{"compound": "Bi2Br2ClI3", "system": "sheet", "method": "DFT-LDA", "remark": "doubtful", "EA [eV]": 4.41}
{"compound": "NaCl-type tin selenide", "method": "RPBE", "cell volume per atom [Å³/atom]": 29.5, "measured": "volume = 27.27 Å³/atom (diffraction)"}
{"compound": "ordered W0.5Mo0.5 (010)", "space_group": "Cmmm", "system": "4.5 Å thick film", "method": "EAM (force field)", "surface energy γ [J/m²]": 2.37}
{"compound": "ordered Zn0.75Cd0.25O", "space_group": "P-43m", "method": "DFT (PBE)", "directionally averaged hole effective mass (harmonic mean) [m₀]": 0.209, "VRH shear modulus G [GPa]": 32.80, "E_VRH [GPa]": 90.09, "ω_max(Γ) of the simulation cell [1/cm]": 490.8, "ZnO–CdO mixing energy (F-43m endmembers as reference) [meV per atom]": 22.01, "Poisson's ratio from the Hill-averaged bulk and shear moduli": 0.373}
{"compound": "beta-mercury sulfide (110)", "system": "10.4 Å thick film", "method": "DFT (PBEsol)", "EA [eV]": 5.01}
{"compound": "1T-SnSe2", "space_group": "P-3m1", "system": "sheet, 1 layer", "method": "rev-vdW-DF2", "EA [eV]": 5.46, "measured": "SnSe2 (P-3m1): electron affinity = 5.18 eV (n-type)"}
{"compound": "rock-salt NaCl", "space_group": "Fm-3m", "system": "(110) surface, 4.0 Å film", "method": "DFT (PBEsol)", "average nearest-neighbour interatomic distance [Å]": 2.636, "height difference between the highest and lowest nuclei in the film [Å]": 2.054, "shortest nearest-neighbor distance [Å]": 2.636}
{"compound": "SiSSe", "space_group": "P1", "system": "substitutional P on the Se site (site 1 of 4), doped with 25% phosphorus", "method": "HSE06@PBE", "remark": "doubtful", "theoretical largest energy gap near the Fermi level [eV]": 1.306}
{"compound": "Ni2MnGa (100)", "space_group": "I4/mmm", "system": "3.7 Å thick film", "method": "DFT (PBEsol)", "total magnetic moment per atom [μB/atom]": 1.12}
{"compound": "CoAuIn2Al2", "space_group": "R-3m", "method": "PET-OMat-S (machine-learned potential)", "VRH shear modulus G [GPa]": 32.26, "E_VRH [GPa]": 84.04, "stiffness matrix element C11 [GPa]": 116.7, "stiffness matrix element C12 [GPa]": 44.89, "stiffness matrix element C13 [GPa]": 56.09, "stiffness matrix element C33 [GPa]": 92.77}
{"compound": "tetragonal YBa2Cu3O6", "method": "LAK", "electronic density of states near the Fermi level (within about 0.4 eV) [states/eV per atom]": 0.227}
{"compound": "MgTiCo6C2", "space_group": "P4/mmm", "method": "DFT (PBEsol)", "lattice parameter a [Å]": 3.710, "unit cell dimension c [Å]": 7.456}
{"compound": "ordered W0.5Mo0.5S2", "space_group": "C2/m", "method": "PET-OMAD-S+D3(BJ) (machine-learned potential)", "cell volume per atom [Å³/atom]": 16.4}
{"compound": "ordered CdS0.5Se0.5", "space_group": "Pmn2_1", "method": "HSE06@PBE", "theoretical Eg^dir [eV]": 1.520}
{"compound": "lutetium monosulfide (10-10)", "space_group": "P6_3/mmc", "system": "15.7 Å thick film", "method": "BLYP", "electronic density of states at the Fermi level N(EF) [states/eV per atom]": 0.707}
{"compound": "SiO2", "space_group": "I41/amd", "method": "MACE-MPA-0 (machine-learned potential)", "cell volume per atom [Å³/atom]": 8.9, "measured": "SiO2 (P3221): volume = 13.03 Å³/atom (diffraction)"}